## GeInN₂Zr₄ [P6̄m2, No. 187]
HSE06 results
bulk modulus K: 156 GPa

## MgPb₄S₃SeTe [Cm, No. 8]
PBEsol results
bulk modulus K: 51 GPa

## VW₂ intermetallic [I4/mmm, No. 139], sheared by +3% between the [001] and [110] axes
r2SCAN results
remark: without LO-TO splitting
highest Γ-point phonon frequency: 314 cm^-1

## Mg₄SSeTe₃Zn [Cm, No. 8]
r2SCAN results
E_f: -1.09 eV per atom

## red copper oxide (Cu₂O) [Pn3̄m, No. 224], pressurized to 4 GPa
vdW-DF3-opt1 results
volume per atom: 12.3 Å^3/atom
experimental value: Cu2O (Pn-3m) at ambient pressure: volume = 12.96 Å³/atom (diffraction)

## Ca3S2Se [P-3m1], -2.4% biaxial strain in the (10-10) plane
PBEsol results
remark: without LO-TO splitting
highest Γ-point phonon frequency: 315 cm^-1

## SrZrAg2Zn2 [P-3m1]
r2SCAN results
electrical resistivity at 300 K: 36.4 μΩ·cm

## CaLiSn intermetallic [I4/mmm, No. 139]
OFR2 results
D(E) averaged from about 0.2 eV below to about 0.2 eV above E_F: 0.609 states/eV per atom

## hafnium germanide (Hf₂Ge) [I4/mcm, No. 140]
LDA results
D(E) averaged from about 0.4 eV below to about 0.4 eV above E_F: 0.442 states/eV per atom

## Br₃Cl₂In₃Tl₂ [Cm, No. 8]
rVV10 results
remark: doubtful: it includes the strain energy of another functional's geometry
E_f: -1.00 eV per atom

## Co [Pm-3n]
PBEsol+DMFT results
maximum PM-phase persistent d-shell moment: 0.948 Bohr magnetons
largest instantaneous d-electron local moment: 1.658 Bohr magnetons
quasi-particle mass in units of the bare band mass: 2.535

## barium palladium germanide (BaPdGe₃) [Fmm2, No. 42]
vdW-DF2 results
D(E) averaged from about 0.4 eV below to about 0.4 eV above E_F: 0.427 states/eV per atom